DFT results

[PET-OMat-S (machine-learned potential)] NiSnN2 [P3m1]: heat of formation = 0.40 eV atom⁻¹
[MACE-MPA-0 (machine-learned potential)] Hg2SeTe [P3m1], on the lattice of Cd2SeTe: lowest optical phonon frequency at Γ (imaginary shown as negative) = 24.49 1/cm
[LAK] W3Mn3B4 [Amm2], +3% uniaxial deformation along [001]: DOS near E_F (about ±0.2 eV) = 0.300 states/eV per atom, spin polarization near E_F = 35.54 %, highest spin magnetic moment among all atomic sites = 2.792 Bohr magnetons
[PBEsol] Ba3B6Ge2O16 [P-1]: cell volume per atom = 11.9 A^3/atom; vs experimental value: volume = 11.74 Å³/atom (293 K, diffraction)
[PBE+rVV10L] Co3Pd3In2Sb2 [Pmm2]: magnetic moment = 0.25 μB per atom
[rev-vdW-DF2] ordered W0.25Mo0.75Te2 [Imm2], uniaxial [100] strain of -2.25%, laterally clamped: strain-induced change in total energy = 5.640 meV per atom, σ (uniaxial, tension positive) = -3.175 GPa
[HSE03] WMoTe4, sheet: theoretical energy gap = 0.00 eV
[PET-OMat-S (machine-learned potential)] Fe2CoNi [P-6m2], (11-20) in-plane biaxial strain of +1%: strain-induced change in total energy = 2.348 meV per atom, half-trace of the in-plane stress tensor (compression negative) = 3.490 GPa
[PBEsol] SnGe [F-43m], +1.5% biaxial strain in the (001) plane: density = 5.487 g/cm^3, average nearest-neighbor distance = 2.660 Å, shortest bond length from Sn to its first coordination sphere = 2.660 Å, maximum first-shell Sn–neighbour separation r_max = 2.660 Å, strain perpendicular to the (001) plane = -1.396 %
[PBEsol] ReRu4Ir3 [P3m1], (11-20) in-plane biaxial strain of -1%: DOS near E_F (about ±0.2 eV) = 0.736 states/eV per atom, strain-induced change in total energy = 6.780 meV per atom, half-trace of the in-plane stress tensor (compression negative) = -7.869 GPa
[LDA (VWN)] V4Zn5 [I4/mmm]: DOS near E_F (about ±0.2 eV) = 0.687 states/eV per atom
[PET-OMAD-S (machine-learned potential)] Au2CuInSb [P3m1]: lowest optical phonon frequency at Γ (imaginary shown as negative) = 43.47 1/cm
[GW (G0W0 from PBE)] ordered Si0.5Ge0.5 [Pmna]: theoretical direct band gap = 1.014 eV
[GFN1-xTB (tight binding)] Ga6P4SbAs [Pm], (001) in-plane biaxial strain of -1.2%: cell volume per atom = 23.3 A^3/atom
[PET-MAD-S 1.6 (machine-learned potential)] HfGeN2 [P4/mmm] (remark: without LO-TO splitting): maximum zone-center phonon frequency (no LO-TO splitting) = 424 1/cm
[PET-OMAD-S (machine-learned potential)] D022 NbGa3: cell volume per atom = 15.5 A^3/atom; vs experimental value: volume = 15.65 Å³/atom (293 K, diffraction)
[PBEsol] ruthenium nitride [P-62m], at the lattice parameters of TaN: DOS near E_F (about ±0.2 eV) = 1.078 states/eV per atom, spin polarization near E_F = 8.09 %, highest spin magnetic moment among all atomic sites = 0.468 Bohr magnetons
[PW91] body-centered cubic niobium metal: DOS near E_F (about ±0.2 eV) = 1.478 states/eV per atom, mean carrier speed at the Fermi energy = 5.717 10⁵ m/s
[HSE06@PBE] indium(II) chloride [Pnna]: theoretical direct band gap = 3.473 eV
[PET-MAD-S 1.6 (machine-learned potential)] PtRhAl4 [P4/mmm], uniaxial [100] strain of +4.5%, laterally clamped: strain-induced change in total energy = 24.74 meV per atom, σ (uniaxial, tension positive) = 9.931 GPa
[vdW-DF-cx] CoGa2O4 [Fd-3m], on the lattice of MnGa2O4 (remark: doubtful): electron effective mass = 0.37 m_e
[r2SCAN] InScO3 [P3m1] (remark: doubtful): reciprocal of the direction-averaged inverse hole effective mass = 1.316 m_e
[PET-OMat-S (machine-learned potential)] SnCdSSe [R3m]: cell volume per atom = 32.0 A^3/atom
[PBEsol] ordered Cd0.6Zn0.4Se [R3m]: reciprocal of the direction-averaged inverse hole effective mass = 0.176 m_e
[CHGNet 0.3.0 (machine-learned potential)] Si2CGe [P3m1], -0.75% uniaxial deformation along [0001] (remark: doubtful: it relaxed to a cell whose proportions differ from the given one's by over 8%): cell volume per atom = 14.5 A^3/atom
[r2SCAN] BaPbSn2O6 [Amm2], (001) plane strained biaxially by +1%, remaining dimensions unchanged (remark: doubtful): reciprocal of the direction-averaged inverse hole effective mass = 1.455 m_e
[PBE] W2CrOsO12 [Imm2]: cell volume per atom = 13.4 A^3/atom
[PBE] RuCu [C2/m]: cell volume per atom = 13.0 A^3/atom
[vdW-DF-cx] ordered Hg0.8Mg0.2Te [Imm2]: theoretical energy gap = 0.18 eV
[PET-MAD-S 1.6 (machine-learned potential)] Pb3ZrTi2O9 [Pmm2]: cell volume per atom = 13.5 A^3/atom
[MACE-MPA-0 (machine-learned potential)] fcc Pm: cell volume per atom = 34.6 A^3/atom
[LDA] ordered Ge0.5Sn0.5S [P4mm] (remark: without LO-TO splitting): maximum zone-center phonon frequency (no LO-TO splitting) = 215 1/cm